DFT results

Crystal  Space group  Theory  Computed E_gap [eV]  measured
Mg5ZnSb4  #6  HSE06  0.32  -
KGa5N5H  P3m1  HSE06  2.44  -
CuBe2BS4  #111  HSE06  2.59  -
InPSe2S2  P-4  r²SCAN+rVV10  2.07  -
K2Nb2MoSi6N12  #189  HSE06  0.80  -
RbPbAu3Si2Te6  #149  G0W0 with spin-orbit coupling  1.72  -
Mg6PdO8  #225  HSE06  4.10  -
Gd3GaO6  #36  HSE06  5.28  -
AlH3  R-3c  r²SCAN  3.01  optical gap 3.72 eV (powder, UV-vis diffuse reflectance absorption edge)
Co4Sn3Sb6S3  #148  HSE06  0.73  -
Zr5N6  C2/m  r²SCAN  0.00  -
Zn2GeAs2I2  #115  HSE06  1.25  -